Task: estimate the r²SCAN result for Si2O3F2 [I213].
Answer: theoretical density 1.51 g/cm3, formation energy with respect to competing phases 21 meV atom⁻¹ and energy of cohesion 5.94 eV per atom

As measured, VN (Fm-3m) has a bulk modulus of 267.7 GPa (film, from elastic constants measured by line-focus acoustic microscopy).
Q: What does r²SCAN give for WC-type VN [P6̄m2, no. 187]?
A: The bulk modulus K is 358 GPa.

Q: What does r²SCAN+U give for MnUF7 [Imma]?
A: The largest atomic magnetic moment is 4.11 μB, the saturation magnetisation μ_0M_s is 0.40 T and the energy by which FM order is favored over the best competing order is 3 meV per magnetic atom.

Q: What does LDA give for Hg₃Ba₂O₄I₂ [C2/m, no. 12]?
A: The volume is 25 Å³ per atom.